{"formula": "orthorhombic Au3SbO6", "sg": "Cmmm", "xc": "GGA-PBEsol", "average DOS within approximately ±0.2 eV of the Fermi level [states/eV per atom]": 0.408}
{"formula": "trigonal Al3SbAs2", "sg": "P-3m1", "case": "P-3m1 ordering, 17% unlike pairs", "xc": "GGA-PBEsol", "atomic volume [A^3/atom]": 19.8}
{"formula": "trigonal Al3NP2", "sg": "P3m1", "xc": "WC", "lowest ω_opt(Γ) (< 0 if imaginary) [cm⁻¹]": 87.27}
{"formula": "orthorhombic Cu3Na2O4", "sg": "Immm", "xc": "GGA-PBEsol", "formation energy from the elements [eV per atom]": -0.87}
{"formula": "tetragonal MnCaBaO4", "sg": "I4mm", "xc": "r²SCAN", "remark": "doubtful", "CBM effective mass [m_0]": 0.41}
{"formula": "tetragonal InAgGeS4", "sg": "I-4", "xc": "MACE-MPA-0+D3(BJ) (machine-learned potential)", "Voigt–Reuss–Hill shear modulus [GPa]": 11.91, "polycrystalline Young's modulus (Hill) [GPa]": 32.04, "elastic stiffness coefficient c11 [GPa]": 44.75, "elastic stiffness coefficient c12 [GPa]": 23.64, "elastic stiffness coefficient c13 [GPa]": 33.24, "elastic stiffness coefficient c33 [GPa]": 44.53}
{"formula": "In2Al2SbAs3", "sg": "Cmmm", "xc": "rMS-RPBEl", "average DOS within approximately ±0.2 eV of the Fermi level [states/eV per atom]": 0.465}
{"formula": "tetragonal TaCaNO2", "sg": "P4mm", "xc": "HSE", "atomic volume [A^3/atom]": 13.4}
{"formula": "monoclinic C12H12O4", "sg": "C2/m", "case": "pressure: 4.5 GPa", "xc": "rVV10", "atomic volume [A^3/atom]": 7.3}
{"formula": "rhombohedral Ag3Na3As2", "sg": "R-3m", "case": "in the Na3Ag3Sb2 lattice", "xc": "Hartree-Fock", "threshold energy for strong absorption (10 per micrometer) [eV]": 6.130, "589 nm reflectivity [%]": 14.17, "refractive index at 589 nm": 2.208, "optical extinction coefficient at a wavelength of 589 nm": 0.000, "refractive index at 193 nm": 3.229, "optical extinction coefficient at a wavelength of 193 nm": 0.730}
{"formula": "monoclinic PtTiTaSe6", "sg": "Cm", "case": "pressure: 0.5 GPa", "xc": "HSE", "computed VBM–CBM gap [eV]": 0.00}
{"formula": "B2 MnNi", "case": "[001] axis strained uniaxially by -1%", "xc": "MEAM (force field)", "atomic volume [A^3/atom]": 11.7, "measured": "unstrained MnNi (Pm-3m): volume = 13.23 Å³/atom (diffraction)"}
{"formula": "TlSe-type GaInSe2", "case": "[110] axis strained uniaxially by +2.4%", "xc": "BEEF-vdW", "atomic volume [A^3/atom]": 28.1}
{"formula": "Ba2HgMoO6", "sg": "I4/m", "xc": "GGA-PBEsol", "CBM effective mass [m_0]": 0.39}
{"formula": "Mg3Y4Sn", "sg": "R-3m", "xc": "SCAN", "remark": "doubtful: it includes the strain energy of another functional's geometry", "formation energy from the elements [eV per atom]": -0.35}
{"formula": "TaCu", "sg": "Pm-3m", "xc": "MACE-MPA-0 (machine-learned potential)", "formation energy from the elements [eV per atom]": 0.21}